MACE-MPA-0 (machine-learned potential) run on orthorhombic cadmium sulfate (CdSO4) (Cmcm) finished: heat of formation = -1.5 eV atom⁻¹ [measured: CdSO4 (Pmn21): formation enthalpy -933.2 kJ/mol (powder, standard thermochemical table)]
vdW-DF run on rhombohedral GaAl6N7 (R3m) (remark: doubtful: it includes the strain energy of another functional's geometry) finished: heat of formation = -1.5 eV atom⁻¹
r2SCAN+D3(BJ) run on rhombohedral GaAlO3 (R3m) (remark: doubtful: it includes the strain energy of another functional's geometry) finished: heat of formation = -2.6 eV atom⁻¹
PBE+D3(BJ) run on monoclinic BiSbSeTe2 (P21/m), two-dimensional (2D) nanosheet, 1 layer finished: heat of formation = -0.2 eV atom⁻¹